With DFT-r2SCAN, we obtain for rhombohedral MgNb2O12W2 (R3) an electronic permittivity of 5.43, a lowest optical vibration at Γ of 78 cm⁻¹, a highest vibration at Γ, with the longitudinal shift of 1017 cm⁻¹ and a mean frequency of the polar vibrations of 87 cm⁻¹.
Calculations on monoclinic ClNbO4 (C2) with DFT-r2SCAN yield an electronic permittivity of 4.56.
Calculations on monoclinic DyP2Se6Tl (P2_1) with DFT-r2SCAN yield an electronic permittivity of 7.53.
With DFT-r2SCAN, we obtain for tetragonal TlInTe2 (I4/mcm) an electronic permittivity of 11.22.
With DFT-r2SCAN, we obtain for K3NaAu2P2 (P21/m) an electronic permittivity of 7.04.
With DFT-r2SCAN, we obtain for NiAsP (Cc) an electronic permittivity of 21.95, a lowest optical vibration at Γ of 101 cm⁻¹ and a highest vibration at Γ, with the longitudinal shift of 428 cm⁻¹.
Calculations on monoclinic HK2NbO4 (P2_1) with DFT-r2SCAN yield an electronic permittivity of 3.70, a lowest optical vibration at Γ of 37 cm⁻¹, a highest vibration at Γ, with the longitudinal shift of 3585 cm⁻¹ and a mean frequency of the polar vibrations of 91 cm⁻¹.
Calculations on monoclinic AgCuLu2Te4 (P2/m) with DFT-r2SCAN yield an electronic permittivity of 9.85.
Measurements on TeO2 (alpha, tetragonal paratellurite, P41212) find an electronic permittivity of 5.38 (single crystal, along c, 300 K, FT-IR reflectance). Calculations on monoclinic tellurium dioxide (TeO2) (P2_1/c) with DFT-PBEsol yield an electronic permittivity of 5.52, a lowest optical vibration at Γ of 50 cm⁻¹, a highest vibration at Γ, with the longitudinal shift of 733 cm⁻¹ and a total width of the hyperbolic ranges of 456 cm⁻¹.
Experiment gives HfS2 (CdI2 type, P-3m1) an electronic permittivity of 5.3 (in the basal plane, 298 K, infrared reflectance). With DFT-r2SCAN, we obtain for cubic hafnium disulfide (HfS2) (Fd-3m) an electronic permittivity of 7.65.
With DFT-r2SCAN, we obtain for BaHgO2 (Pnnm) an electronic permittivity of 3.97.
Calculations on rhombohedral antimony telluroiodide (SbTeI) (R3m) with HSE06+D3 yield an electronic permittivity of 12.61, a lowest optical vibration at Γ of 72 cm⁻¹ and a highest vibration at Γ, with the longitudinal shift of 198 cm⁻¹.
With DFT-r2SCAN, we obtain for tetragonal niobium oxyphosphate (NbO(PO4)) (P4/n) an electronic permittivity of 3.81, a lowest optical vibration at Γ of 69 cm⁻¹ and a highest vibration at Γ, with the longitudinal shift of 1227 cm⁻¹.
Calculations on beta-mercuric iodate with DFT-r2SCAN yield an electronic permittivity of 4.29, a lowest optical vibration at Γ of 33 cm⁻¹, a highest vibration at Γ, with the longitudinal shift of 802 cm⁻¹ and a mean frequency of the polar vibrations of 73 cm⁻¹.
With DFT-r2SCAN, we obtain for CdInGaTe4 (I-4) an electronic permittivity of 8.74.
With DFT-r2SCAN, we obtain for tetragonal AgLaO7Ta2 (I-4m2) an electronic permittivity of 4.35, a lowest optical vibration at Γ of 44 cm⁻¹, a highest vibration at Γ, with the longitudinal shift of 906 cm⁻¹ and a mean frequency of the polar vibrations of 97 cm⁻¹.
With DFT-r2SCAN, we obtain for orthorhombic BiBrCl6Pb2 (Immm) an electronic permittivity of 5.61.
Calculations on monoclinic Cl2I3K (P2/c) with DFT-r2SCAN yield an electronic permittivity of 5.15.
Calculations on orthorhombic FLuSe (Pmmn) with DFT-r2SCAN yield an electronic permittivity of 4.30.
Calculations on rhombohedral LuNaO2 (R-3m) with DFT-r2SCAN yield an electronic permittivity of 3.42, a lowest optical vibration at Γ of 137 cm⁻¹ and a highest vibration at Γ, with the longitudinal shift of 556 cm⁻¹.
Calculations on orthorhombic K2Se2Te (Cmc2_1) with DFT-r2SCAN yield an electronic permittivity of 7.66.
Calculations on tetragonal davemaoite (calcium metasilicate) with DFT-r2SCAN yield an electronic permittivity of 3.55, a lowest optical vibration at Γ of 15 cm⁻¹, a highest vibration at Γ, with the longitudinal shift of 916 cm⁻¹ and a mean frequency of the polar vibrations of 299 cm⁻¹.
Calculations on ZnBe2Cl6 (Ccce) with DFT-r2SCAN yield an electronic permittivity of 2.95.
Calculations on rhombohedral O12Rb4SbTa3 (R3m) with DFT-r2SCAN yield an electronic permittivity of 4.70, a lowest optical vibration at Γ of 76 cm⁻¹, a highest vibration at Γ, with the longitudinal shift of 847 cm⁻¹ and a mean frequency of the polar vibrations of 104 cm⁻¹.